DFT results

## PtCu3Al8 in C222, -1% biaxial strain in the (100) plane
PET-OMAD-S (machine-learned potential) results
volume: 14.7 Å³/atom

## TaGe in #194
PET-MAD-S 1.6 (machine-learned potential) results
volume: 21.6 Å³/atom

## La2ScAlO6 in #123, under an applied pressure of 10 GPa
DFT-PBEsol results
volume: 11.3 Å³/atom

## Na3As (trisodium arsenide) in #194
optB86b-vdW results
volume: 24.8 Å³/atom
experimental value: volume = 25.17 Å³/atom (diffraction)

## cubic Laves phase TiCo2, [001] axis strained uniaxially by +3%
SevenNet-0 (machine-learned potential) results
volume: 12.3 Å³/atom
experimental value: unstrained TiCo2 (Fd-3m): volume = 12.55 Å³/atom (diffraction)

## Cu3In in #221
DFT-PBE results
volume: 14.4 Å³/atom

## ordered CuS0.5Se0.5 in #156
DFT-PBEsol results
volume: 17.9 Å³/atom

## PbPd3S4 in #47
DFT (LDA) results
volume: 20.4 Å³/atom

## TlIn2P3 in P3m1
PBE+D3(BJ) results
volume: 26.5 Å³/atom

## AlNbO4 (aluminum orthoniobate) in #88
SevenNet-l3i5 (machine-learned potential) results
volume: 10.0 Å³/atom

## LiSbTe2 in Pnnm
DFT-PBEsol results
volume: 27.9 Å³/atom

## InGaAl4As6 in #156
DFT-PBEsol results
volume: 23.7 Å³/atom

## ordered In0.5Ga0.5Sb in #156
DFT-PBEsol results
volume: 31.6 Å³/atom

## LiCu3 in #139
PBE+D3(BJ) results
volume: 11.3 Å³/atom

## SnPb5Ge6 in #115
revPBE results
volume: 33.5 Å³/atom

## GeSb2SeTe3 in #44
DFT-PBE results
volume: 32.2 Å³/atom

## Al in Im-3m, at 2 GPa
PET-MAD-S 1.6 (machine-learned potential) results
volume: 15.9 Å³/atom
experimental value: Al (Fm-3m) at ambient pressure: volume = 16.41 Å³/atom (diffraction)

## Au2In3Sb in R3m, +2% biaxial strain in the (0001) plane
PET-OMat-S (machine-learned potential) results
volume: 25.7 Å³/atom

## ordered Hg0.5Zn0.5Te in #115
DFT-PBE results
volume: 32.8 Å³/atom

## 4H-germanium, +3% isotropic strain within the (0001) plane
DFT-PBEsol results
volume: 23.9 Å³/atom
experimental value: unstrained Ge (Fd-3m): volume = 22.64 Å³/atom (298 K, diffraction)

## hexagonal dicobalt germanide
DFT-PBEsol results
volume: 11.1 Å³/atom

## ZrGa3 in I4/mmm
DFT-PBE results
volume: 17.6 Å³/atom
experimental value: volume = 17.21 Å³/atom (diffraction)

## ordered Sn0.5Ge0.5S0.25Se0.75 in #166, +1.6% isotropic strain within the (0001) plane
DFT (LDA) results
volume: 23.0 Å³/atom

## TaSi3C2Ge2 in #156
GFN1-xTB (tight binding) results
volume: 14.6 Å³/atom